Calculated properties

At the PBEsol level, CdO (F-43m) (+1% biaxial strain in the (110) plane) (remark: without LO-TO splitting) shows a highest Γ-point phonon frequency of 336 cm-1. In the lab, unstrained CdO (rocksalt, Fm-3m) shows a highest zone-centre phonon of 262 cm⁻¹ (infrared measurements).
According to MACE-MPA-0 (machine-learned potential), GaScAl2O6 (R3) (+1.6% biaxial strain in the (11-20) plane) has an atomic volume of 10 Å³ per atom.
At the SevenNet-l3i5 (machine-learned potential) level, L12 AgAu3 (Pm-3m) (+1% equibiaxial strain in (001)) shows an atomic volume of 18 Å³ per atom.
According to PBEsol, hexagonal diamond Sn (P63/mmc) (remark: without LO-TO splitting) has a highest Γ-point phonon frequency of 188 cm-1. Measurements on Sn (beta-Sn, body-centred tetragonal, I41/amd) find a highest zone-centre phonon of 125.1 cm⁻¹ (300 K, Raman scattering).
At the PBE level, scheelite lanthanum orthoniobate (+1.5% equibiaxial strain in (001)) shows an atomic volume of 15 Å³ per atom. In the lab, unstrained LaNbO4 (C2/c) shows a volume of 13.95 Å³/atom (diffraction).
According to rev-vdW-DF2, rhombohedral graphite (C) (R-3m) (started as R-3m) has a length of lattice vector a of 2.466 Å, a c of 9.891 Å, a mass per unit volume of 2.298 g/cm3, a mean nearest-neighbor separation of 1.424 Å and a shortest distance between carbon and a neighbouring atom of 1.424 Å. In the lab, it shows a = 2.46, c = 10.06 Å (graphite, rhombohedral). In the lab, C (hexagonal diamond (lonsdaleite, 2H), P63/mmc) shows a density of 3.52 g/cm³ (theoretical density from lattice constants).
At the r2SCAN level, MoSn2 (P6_222) (remark: without LO-TO splitting) shows a highest Γ-point phonon frequency of 214 cm-1.
At the GW (G₀W₀@PBE) level, SrMg2N2 (P-3m1) shows a theoretical smallest valence-to-conduction band gap at the same k-point of 2.580 eV.
At the LDA level, Ti2IrPtSi4 (Pm) (-3% equibiaxial strain in (100)) shows an atomic volume of 13 Å³ per atom.
At the PBE level, Mn3AlB2 (P6_3/mmc) shows a formation energy per atom of -0.2 eV per atom.
At the r2SCAN level, KMnTiF7 (Cmcm) shows a largest on-site spin moment of 4.610 μB.
According to PET-MAD-S 1.6 (machine-learned potential), Si7C (P-43m) has an atomic volume of 17 Å³ per atom.
At the MACE-MPA-0 (machine-learned potential) level, HfMoCN (P3m1) (-1.2% biaxial strain in the (0001) plane) shows an atomic volume of 11 Å³ per atom.
According to PBE, Mg2Co3O5 (I-4m2) (at 12 GPa) has a net magnetization of 0.9 μB per atom.
According to PBE+D3(BJ), Hf2SSe3 (P-3m1) (-2% equibiaxial strain in (0001)) has a strain energy of 9.184 meV/atom and an average in-plane normal stress (+ tensile, − compressive) of -2.991 GPa.
According to r2SCAN, SnPb2Si3Ge6 (P31m) (-1.6% biaxial strain in the (0001) plane) has an ε⊥ (normal to the (0001) plane) of 0.512 %.
At the PBEsol level, Ag2PdSn (Pm) (+1% equibiaxial strain in (001)) shows a DOS within ~0.2 eV of EF of 0.401 states/eV per atom.
According to r2SCAN, FeCo (P-6m2) has a DOS within ~0.2 eV of EF of 1.665 states/eV per atom and a Fermi velocity averaged over the Fermi surface of 2.628 10⁵ m/s.
According to r2SCAN, strontium disilicide (SrSi2) (P-3m1) (remark: doubtful) has a Fermi velocity averaged over the Fermi surface of 6.461 10⁵ m/s.
According to PET-OMat-S (machine-learned potential), Mo10Ge3Si3 (Fmm2) has an atomic volume of 15 Å³ per atom.
According to PW91, tantalum disulphide (TaS2) (P6_3mc) (at the lattice parameters of TaSe2) (remark: doubtful) has a DOS within ~0.4 eV of EF of 0.652 states/eV per atom.
At the LDA level, Sr2HfZrO6 (I4/m) (+0.8% equibiaxial strain in (001)) shows a theoretical VBM–CBM gap of 3.8 eV.
According to PBEsol, BiNb2Ge2Sb (P4mm) (+1.6% (100) biaxial strain, out-of-plane dimension fixed) has a DOS within ~0.2 eV of EF of 0.309 states/eV per atom, a strain energy of 8.394 meV/atom and an average in-plane normal stress (+ tensile, − compressive) of 4.356 GPa.
According to PBE, LiZnPO4 (Pnma) (remark: doubtful: it includes the strain energy of another functional's geometry) has a formation energy per atom of -2.1 eV per atom.
At the LDA level, CdZnAl4O8 (F-43m) (under uniaxial strain of +4.5% in the [110] direction) shows an effective mass of electrons of 0.30 m0.
According to PBE, Al3In (Pm-3m) (+1.5% biaxial strain in the (111) plane) (remark: without LO-TO splitting) has a highest Γ-point phonon frequency of 235 cm-1.
According to PET-OMAD-S (machine-learned potential), NbGe2 (I4/mmm) (started as Immm) has an atomic volume of 16 Å³ per atom.
According to PW91, SrZrO3 (Amm2) (remark: doubtful: it includes the strain energy of another functional's geometry) has a formation energy per atom of -3.4 eV per atom. In the lab, SrZrO3 (Pnma) shows a formation enthalpy of -1767.3 kJ/mol (298 K).
At the SevenNet-l3i5 (machine-learned potential) level, CoCuSi2As2 (R3m) shows a formation energy per atom of -0.2 eV per atom.
According to PBE, RhPtCu6 (P-6m2) (-2% equibiaxial strain in (10-10)) has a theoretical VBM–CBM gap of 0.0 eV.
At the PBE level, SnSi5 (P3m1) (+1% (0001) biaxial strain, out-of-plane dimension fixed) shows a theoretical smallest valence-to-conduction band gap at the same k-point of 0.278 eV.
At the PBEsol level, Sr3Hf2SnO9 (P-3m1) shows a mass per unit volume of 7.173 g/cm3, a mean nearest-neighbor separation of 2.210 Å, a length of lattice vector a of 5.775 Å, a c of 7.073 Å and an average Sn-site bond length (6 nearest neighbors) of 2.039 Å.